Simulation summary

cubic Br6 Po1 Rb2 (Fm-3m, #225)
functional: r2SCAN+rVV10
average volume per atom: 35 Å³/atom

orthorhombic Gd1 Pd2 Th1 (Amm2, #38)
functional: r²SCAN
highest magnetic moment on any atom: 7.13 μB
μ_0M_s: 0.92 T
magnitude of the spin polarization at the Fermi level: 4 %
E(lowest non-FM order) − E(FM): 7 meV per magnetic atom

monoclinic Cr1 Ni1 O6 V1 (Cm, #8)
functional: r2SCAN+U
ΔHf: -1.9 eV atom⁻¹

rhombohedral B1 La1 N2 (R-3c, #167)
functional: r2SCAN+rVV10
average volume per atom: 13 Å³/atom
measured: B1 La1 N2 (P-1): volume = 12.64 Å³/atom (diffraction)

MnCrGeO6 (Pna21)
functional: r2SCAN+U
highest magnetic moment on any atom: 2.64 μB
μ_0M_s: 0.70 T
E(lowest non-FM order) − E(FM): 5 meV per magnetic atom

orthorhombic manganese metagermanate (MnGeO3) (Pmma, #51)
functional: r2SCAN+U
current spin polarization along the optimal direction: 0.0 %
max. AM spin splitting: 0.00 eV
average altermagnetic (AM) splitting of opposite-spin bands: 0.000 eV

tetragonal C1 Co1 La1 (P42/mmc, #131)
functional: GGA-PBE
mass density: 6.69 g cm⁻³
decomposition energy (negative if stable): 49 meV per atom
cohesion energy: 5.88 eV atom⁻¹
N(EF): 0.48 per eV per atom

Cr2B (Fddd)
functional: GGA-PBE
mass density: 6.76 g cm⁻³
decomposition energy (negative if stable): -2 meV per atom
cohesion energy: 5.21 eV atom⁻¹
N(EF): 0.94 per eV per atom
measured: density = 6.58 g/cm³ (orthorhombic, theoretical density)